Ge<sub>2</sub>SiC [P-4m2, No. 115], -1% biaxial strain in the (100) plane
functional: DFT-r2SCAN
lattice constant c: 5.096 Å
density: 4.764 g/cm³
mean distance to the nearest neighbour: 2.135 Å
shortest distance from Ge to its first shell of neighbours: 2.073 Å
longest distance from Ge to its first shell of neighbours: 2.312 Å
strain normal to the (100) plane: 0.504 %

Ag<sub>2</sub>ZnSiSe<sub>4</sub> [I-4, No. 82], +1% uniaxial strain along [100]
functional: DFT-PBE
lattice constant c: 10.98 Å
density: 5.206 g/cm³
mean distance to the nearest neighbour: 2.431 Å
shortest distance from Ag to its first shell of neighbours: 2.653 Å
longest distance from Ag to its first shell of neighbours: 2.703 Å
mean transverse strain: -0.404 %

MoRu11 [R32], -1% uniaxial strain along [1-100]
functional: DFT-PBE
lattice constant c: 25.91 Å
density: 12.08 g/cm³
mean distance to the nearest neighbour: 2.651 Å
shortest distance from Ru to its first shell of neighbours: 2.641 Å
longest distance from Ru to its first shell of neighbours: 2.734 Å
mean transverse strain: 0.237 %

Ba<sub>3</sub>TaTi<sub>2</sub>O<sub>9</sub> [P4/mmm, No. 123], -3% uniaxial strain along [100]
functional: DFT-PBE
lattice constant c: 12.42 Å
density: 6.890 g/cm³
mean distance to the nearest neighbour: 2.158 Å
shortest distance from O to its first shell of neighbours: 1.972 Å
longest distance from O to its first shell of neighbours: 2.216 Å
mean transverse strain: 0.850 %

silica [P6<sub>3</sub>22, No. 182], +1.2% biaxial strain in the (10-10) plane
functional: DFT-PBE
lattice constant c: 8.732 Å
density: 2.007 g/cm³
mean distance to the nearest neighbour: 1.625 Å
shortest distance from Si to its first shell of neighbours: 1.625 Å
longest distance from Si to its first shell of neighbours: 1.627 Å
strain normal to the (10-10) plane: -0.166 %
experiment: unstrained SiO2 (amorphous, fused quartz): density 2200 kg/m³ (298 K); unstrained SiO2 (tridymite, hexagonal P6322): a = 5.05, c = 8.25 Å (high-temperature form, exists 350-465 C)

NbRu2Al [P4/mmm], +1.2% uniaxial strain along [100]
functional: DFT-PBE
lattice constant c: 6.082 Å
density: 8.992 g/cm³
mean distance to the nearest neighbour: 2.674 Å
shortest distance from Nb to its first shell of neighbours: 2.703 Å
longest distance from Nb to its first shell of neighbours: 2.703 Å
mean transverse strain: -0.327 %

HgBr [I4/mmm], +1.6% uniaxial strain along [100]
functional: r2SCAN+D3(BJ)
lattice constant c: 11.29 Å
density: 7.649 g/cm³
mean distance to the nearest neighbour: 2.588 Å
shortest distance from Hg to its first shell of neighbours: 2.588 Å
longest distance from Hg to its first shell of neighbours: 2.592 Å
mean transverse strain: -0.771 %
experiment: unstrained HgBr (I4/mmm): density 7.51 g/cm³; unstrained HgBr (I4/mmm): a = 4.65, c = 11.1 Å (diffraction)

NbSn<sub>3</sub>Se<sub>8</sub> [P-6m2, No. 187], +2.4% uniaxial strain along [11-20]
functional: PBE+D3(BJ)
lattice constant c: 23.37 Å
density: 6.307 g/cm³
mean distance to the nearest neighbour: 2.675 Å
shortest distance from Se to its first shell of neighbours: 2.614 Å
longest distance from Se to its first shell of neighbours: 2.884 Å
mean transverse strain: -0.461 %

TaNbN<sub>2</sub> [P-6m2, No. 187], +3% uniaxial strain along [11-20]
functional: DFT (LDA)
lattice constant c: 5.679 Å
density: 11.74 g/cm³
mean distance to the nearest neighbour: 2.195 Å
shortest distance from Nb to its first shell of neighbours: 2.202 Å
longest distance from Nb to its first shell of neighbours: 2.230 Å
mean transverse strain: -0.668 %

PtNiGeSi [P4mm, No. 99], +3% biaxial strain in the (010) plane
functional: DFT-PBE
lattice constant c: 5.150 Å
density: 10.24 g/cm³
mean distance to the nearest neighbour: 2.498 Å
shortest distance from Ge to its first shell of neighbours: 2.490 Å
longest distance from Ge to its first shell of neighbours: 2.593 Å
strain normal to the (010) plane: -4.520 %

AlB2 [P6/mmm], +2.25% biaxial strain in the (10-10) plane
functional: DFT-PBEsol
lattice constant c: 3.330 Å
density: 3.054 g/cm³
mean distance to the nearest neighbour: 1.951 Å
shortest distance from B to its first shell of neighbours: 1.730 Å
longest distance from B to its first shell of neighbours: 1.757 Å
strain normal to the (10-10) plane: -0.509 %
experiment: unstrained AlB2 (C32, P6/mmm): a = 3.01, c = 3.25 Å; unstrained AlB2 (P6/mmm): density 3.19 g/cm³ (298 K)

CuPt-ordered Ga<sub>2</sub>AsSb
functional: DFT-PBEsol
remark: doubtful
lattice constant c: 20.43 Å

Sc2ZnPb [P4/mmm], +1.5% uniaxial strain along [100]
functional: DFT-PBEsol
lattice constant c: 6.801 Å
density: 7.297 g/cm³
mean distance to the nearest neighbour: 2.952 Å
shortest distance from Zn to its first shell of neighbours: 2.909 Å
longest distance from Zn to its first shell of neighbours: 2.909 Å
mean transverse strain: -0.683 %

Al<sub>4</sub>P<sub>3</sub>As [R3m, No. 160], -0.5% uniaxial strain along [11-20]
functional: DFT-PBEsol
lattice constant c: 76.59 Å
density: 2.725 g/cm³
mean distance to the nearest neighbour: 2.377 Å
shortest distance from Al to its first shell of neighbours: 2.368 Å
longest distance from Al to its first shell of neighbours: 2.453 Å
mean transverse strain: 0.131 %

ordered ZrS0.5Se0.5Te [P3m1]
functional: PBE+D3(BJ)
remark: doubtful
lattice constant c: 25.07 Å

ScAlO3 [R32], -0.75% biaxial strain in the (10-10) plane
functional: DFT-PBE
lattice constant c: 13.57 Å
density: 3.917 g/cm³
mean distance to the nearest neighbour: 1.957 Å
shortest distance from Sc to its first shell of neighbours: 2.014 Å
longest distance from Sc to its first shell of neighbours: 2.224 Å
strain normal to the (10-10) plane: 0.569 %
experiment: unstrained ScAlO3 (perovskite, Pnma): density 4.28 g/cm³

kesterite-type copper zinc germanium selenide, -3% biaxial strain in the (100) plane
functional: DFT (LDA)
lattice constant c: 10.62 Å
density: 5.974 g/cm³
mean distance to the nearest neighbour: 2.342 Å
shortest distance from Ge to its first shell of neighbours: 2.385 Å
longest distance from Ge to its first shell of neighbours: 2.385 Å
strain normal to the (100) plane: 3.691 %
experiment: unstrained Cu2ZnGeSe4 (I-4): a = 5.608, c = 11.037 Å; unstrained Cu2ZnGeSe4 (tetragonal): density 5.52 g/cm³ (calculated from X-ray cell)

LiAuSb [P4/nmm], -3% biaxial strain in the (100) plane
functional: DFT-r2SCAN
lattice constant c: 5.972 Å
density: 8.378 g/cm³
mean distance to the nearest neighbour: 2.742 Å
shortest distance from Li to its first shell of neighbours: 2.750 Å
longest distance from Li to its first shell of neighbours: 3.293 Å
strain normal to the (100) plane: 2.266 %

manganese(II) oxide [R-3m, No. 166], -2% uniaxial strain along [11-20]
functional: DFT-PBEsol
lattice constant c: 7.338 Å
density: 5.690 g/cm³
mean distance to the nearest neighbour: 2.168 Å
shortest distance from Mn to its first shell of neighbours: 2.168 Å
longest distance from Mn to its first shell of neighbours: 2.205 Å
mean transverse strain: 0.770 %
experiment: unstrained MnO (R-3m): a = 3.15, c = 7.592 Å (2 K, neutron powder diffraction); unstrained MnO (cubic, Fm-3m): density 5.37 g/cm³ (298 K)

MgZnTe<sub>2</sub> [R3m, No. 160], -0.5% uniaxial strain along [11-20]
functional: DFT-PBEsol
lattice constant c: 21.87 Å
density: 4.688 g/cm³
mean distance to the nearest neighbour: 2.669 Å
shortest distance from Zn to its first shell of neighbours: 2.632 Å
longest distance from Zn to its first shell of neighbours: 2.675 Å
mean transverse strain: 0.152 %

Al<sub>2</sub>TeSe [R3m, No. 160]
functional: PBE+D3(BJ)
remark: doubtful
lattice constant c: 24.92 Å

Ba2SrTi3O9 [P4/mmm], -1.5% uniaxial strain along [100]
functional: DFT-r2SCAN
lattice constant c: 11.96 Å
density: 5.791 g/cm³
mean distance to the nearest neighbour: 2.131 Å
shortest distance from O to its first shell of neighbours: 1.941 Å
longest distance from O to its first shell of neighbours: 2.021 Å
mean transverse strain: 0.397 %

ZnPbO<sub>2</sub> [P4mm, No. 99], -2% uniaxial strain along [100]
functional: rev-vdW-DF2
lattice constant c: 4.074 Å
density: 7.732 g/cm³
mean distance to the nearest neighbour: 2.112 Å
shortest distance from O to its first shell of neighbours: 2.006 Å
longest distance from O to its first shell of neighbours: 2.062 Å
mean transverse strain: 0.984 %

TaMoN<sub>2</sub> [P-6, No. 174], +1% uniaxial strain along [11-20]
functional: DFT-PBEsol
lattice constant c: 5.726 Å
density: 11.50 g/cm³
mean distance to the nearest neighbour: 2.054 Å
shortest distance from Ta to its first shell of neighbours: 2.131 Å
longest distance from Ta to its first shell of neighbours: 2.158 Å
mean transverse strain: -0.329 %

CuAg<sub>7</sub>O<sub>4</sub> [R-3m, No. 166], -2% biaxial strain in the (10-10) plane
functional: DFT-PBE
lattice constant c: 14.81 Å
density: 6.907 g/cm³
mean distance to the nearest neighbour: 2.025 Å
shortest distance from Ag to its first shell of neighbours: 2.061 Å
longest distance from Ag to its first shell of neighbours: 2.141 Å
strain normal to the (10-10) plane: 3.423 %

1T-platinum ditelluride, -1% biaxial strain in the (10-10) plane
functional: PBE+D3(BJ)
lattice constant c: 5.050 Å
density: 10.45 g/cm³
mean distance to the nearest neighbour: 2.696 Å
shortest distance from Te to its first shell of neighbours: 2.696 Å
longest distance from Te to its first shell of neighbours: 2.707 Å
strain normal to the (10-10) plane: 0.740 %
experiment: unstrained PtTe2 (CdI2 type, P-3m1): a = 4.01, c = 5.201 Å; unstrained PtTe2 (moncheite, P-3m1): density 10.16 g/cm³

Ruddlesden-Popper La<sub>2</sub>CoO<sub>4</sub> [I4/mmm, No. 139], -2% uniaxial strain along [100]
functional: DFT-PBE
lattice constant c: 12.89 Å
density: 7.095 g/cm³
mean distance to the nearest neighbour: 2.148 Å
shortest distance from O to its first shell of neighbours: 1.880 Å
longest distance from O to its first shell of neighbours: 2.346 Å

Sr<sub>2</sub>NiCoO<sub>6</sub> [P4/mmm, No. 123], -1.2% biaxial strain in the (100) plane
functional: DFT-PBEsol
lattice constant c: 3.777 Å
density: 6.060 g/cm³
mean distance to the nearest neighbour: 2.024 Å
shortest distance from Ni to its first shell of neighbours: 1.889 Å
longest distance from Ni to its first shell of neighbours: 1.892 Å
strain normal to the (100) plane: 0.991 %

φ-AgIn2 [I4/mcm], +2.4% biaxial strain in the (100) plane
functional: DFT-PBEsol
lattice constant c: 5.724 Å
density: 8.462 g/cm³
mean distance to the nearest neighbour: 2.911 Å
shortest distance from In to its first shell of neighbours: 2.936 Å
longest distance from In to its first shell of neighbours: 3.719 Å
strain normal to the (100) plane: -2.468 %
experiment: unstrained AgIn2 (CuAl2 type, I4/mcm): a = 6.883, c = 5.615 Å

InGa3Se2S2 [P3m1], +1.2% biaxial strain in the (10-10) plane
functional: PBE+D3(BJ)
lattice constant c: 16.08 Å
density: 4.602 g/cm³
mean distance to the nearest neighbour: 2.454 Å
shortest distance from S to its first shell of neighbours: 2.389 Å
longest distance from S to its first shell of neighbours: 2.511 Å
strain normal to the (10-10) plane: -0.441 %

Nb<sub>4</sub>VC<sub>2</sub>N<sub>3</sub> [P-6m2, No. 187], -0.75% uniaxial strain along [11-20]
functional: DFT-PBEsol
lattice constant c: 14.01 Å
density: 7.788 g/cm³
mean distance to the nearest neighbour: 2.176 Å
shortest distance from C to its first shell of neighbours: 2.129 Å
longest distance from C to its first shell of neighbours: 2.203 Å
mean transverse strain: 0.179 %

Zr<sub>3</sub>Al<sub>3</sub>C<sub>5</sub> [P6<sub>3</sub>/mmc, No. 194], -3% biaxial strain in the (10-10) plane
functional: DFT-r2SCAN
lattice constant c: 26.80 Å
density: 5.375 g/cm³
mean distance to the nearest neighbour: 2.104 Å
shortest distance from Al to its first shell of neighbours: 1.917 Å
longest distance from Al to its first shell of neighbours: 2.052 Å
strain normal to the (10-10) plane: 1.526 %
experiment: unstrained Zr3Al3C5 (P63/mmc): a = 3.347, c = 27.642 Å (powder, X-ray diffraction), density 5.02 g/cm³ (ceramic)